{"formula": "AlRuGa", "sg": "Cmcm, no. 63", "xc": "MACE-MPA-0 (machine-learned potential)", "formation energy [eV per atom]": -0.51}
{"formula": "TaNb2Rh3", "sg": "P4/mmm, no. 123", "xc": "PBEsol+SOC", "remark": "doubtful: it includes the strain energy of another functional's geometry", "formation energy [eV per atom]": -0.42}
{"formula": "CdSnGeZnSe4", "sg": "Pm, no. 6", "xc": "DFT-HSE06", "theoretical smallest direct gap [eV]": 1.444, "hole mass (harmonic mean over directions) [m_e]": 0.561}
{"formula": "CaNb2O6", "sg": "C2/m", "lab value": "CaNb2O6 (Pbcn): formation enthalpy = -2664 kJ/mol, or -3.068 eV/atom (powder, 298.15 K)", "xc": "optPBE-vdW", "formation energy [eV per atom]": -3.14}
{"formula": "HfSe2Br2", "sg": "C2/m, no. 12", "xc": "r2SCAN+D3(BJ)", "hole mass (harmonic mean over directions) [m_e]": 1.556}
{"formula": "SrLaPdIn", "sg": "F-43m, no. 216", "xc": "DFT-r2SCAN", "density of states within about 0.2 eV of the Fermi level [states/eV per atom]": 0.769, "mean Fermi velocity [10⁵ m/s]": 4.207, "Drude plasma energy (mean over directions) [eV]": 4.052, "resistivity times mean free path, ρλ (mean over directions) [10⁻¹⁶ Ω m²]": 15.77}
{"formula": "LaYMn2Os2P4", "sg": "C222, no. 21", "xc": "vdW-DF3-opt2", "density of states within about 0.2 eV of the Fermi level [states/eV per atom]": 0.585}
{"formula": "AgScGeS4", "sg": "I-4", "xc": "SOGGA", "remark": "doubtful: it relaxed to a cell whose proportions differ from the given one's by over 8%", "volume [Å³ per atom]": 23.6}